Computed values

Compound; Space group; System; Theory; Remark; Work function φ [eV]; lab value
SrCuBi; P-6m2, hexagonal; (11-20) slab, 9.1 Å thick film; DFT-PBEsol; -; 3.4; -
AgIn4; I4/m, tetragonal; (110) slab, 14.6 Å thick film; optB88-vdW; doubtful: the cells may differ in a second way, such as a distortion that only some of them made, so their differences needn't come from the stated change; 4.2; -
Rb2MnI6; Fm-3m; (111) surface, 12.8 Å film; r²SCAN+rVV10; -; 5.6; -
Sc2SiS; -; (11-20)-oriented film, ~7 Å slab cut parallel to {110} of the cubic parent structure, with Y occupying the outermost Sc sites; DFT-r2SCAN; -; 3.6; -
Fe5Co; P-3m1, trigonal; (11-20) slab, 5.9 Å thick film; vdW-DF2; -; 5.2; -
NbWMo2; Immm, orthorhombic; (010) slab, 9.0 Å thick film; DFT-PBEsol; -; 4.6; -
InBiO4; Cmmm, orthorhombic; (100) slab, 10.2 Å thick film; WC; -; 7.2; -
D024 TiPt3; -; (0001) slab, 4.5 Å thick film; DFT-r2SCAN; -; 5.4; TiPt3 (Pm-3m): work function = 5.02 eV (single crystal, (111) face, ultraviolet photoelectron spectroscopy)
Ti3W2Zn; P4/mmm; (110) surface, 6.7 Å film; DFT-r2SCAN; -; 4.6; -
CoAl12; Im-3; (001) surface, 7.4 Å film; DFT-HSE06; -; 4.0; -
Y2ZnIn; -; (110) film, about 10 Å thick, with Pb for the outermost In; SG4; -; 3.5; -
KOsOBr4; -; Sr substituting for K in a sheet, 1 in 4; DFT-PBEsol; doubtful; 6.2; -